Calculated properties

r²SCAN run on NbVC (No. 156) finished: calculated electronic band gap = 0.00 eV
PBE run on PtCu2Ni (No. 216) finished: cell volume per atom = 12.8 Å³/atom
HSE06@PBE run on cubic BaF2 (No. 225), [110] axis strained uniaxially by +3% finished: calculated smallest direct gap = 8.897 eV [measured: unstrained BaF2 (Fm-3m): smallest direct gap 11.0 eV (far-UV reflectance)]
PET-MAD-S 1.6 (machine-learned potential) run on AlRuTaTi (No. 99) finished: lowest zone-center optical phonon frequency (negative if imaginary) = 110.4 cm⁻¹
PBEsol run on ZrMoN2 (P-6m2) (remark: doubtful) finished: phonon contribution to the basal-plane electrical resistivity at 300 K = 73.34 μΩ cm, λe-ph = 0.836
PBE run on ordered Mg0.5Zn0.5O (No. 123), under biaxial strain of -1.2% in the (001) plane (remark: doubtful) finished: direction-averaged hole mass mh (harmonic mean) = 0.945 m0
PBEsol run on YAs (No. 225), in the ScAs lattice finished: λe-ph = 0.107, electron mean free path at 300 K = 35.89 nm
PBE run on WRuRhAl (P4mm) (remark: doubtful: it includes the strain energy of another functional's geometry) finished: formation energy = -0.45 eV per atom